DFT results

HSE06+D3(BJ) predicts that Pt3STeSe4 (space group #1) (remark: doubtful: it relaxed to a cell whose proportions differ from the given one's by over 8%) has a volume of 19.4 Å^3/atom. PBEsol gives MgHgO2 (space group R-3m) a volume of 13.3 Å^3/atom. r2SCAN gives K5RbTe2F2 (space group I4/mmm) a volume of 29.9 Å^3/atom. PET-OMat-S (machine-learned potential) predicts that VCo3Zn2 (space group P4/mmm) has a volume of 11.9 Å^3/atom. MACE-MPA-0 (machine-learned potential) predicts that Na3In2GaO6 (space group #162) (-1% strain applied along the [0001] axis) has a volume of 12.3 Å^3/atom. r2SCAN predicts that ScSbO4 (space group Cmmm) (-0.8% uniaxial strain along [010]) has a volume of 11.8 Å^3/atom. mBEEF gives SnPtO4 (space group #65) a volume of 11.5 Å^3/atom. r2SCAN gives Ti7VC4 (space group R3m) a volume of 13.0 Å^3/atom. PBEsol predicts that ordered In0.5Al0.5Sb (space group #156) has a volume of 31.7 Å^3/atom. r2SCAN predicts that ScPt2Sn (space group #139) has a volume of 17.7 Å^3/atom. Measurements on ScPt2Sn (Fm-3m) find a volume of 17.28 Å³/atom (diffraction). PBEsol predicts that MgYZn2In (space group #119) has a volume of 20.3 Å^3/atom. LDA gives BP (space group R-3m) a volume of 11.4 Å^3/atom. In the lab, BP (F-43m) shows a volume of 11.68 Å³/atom (diffraction).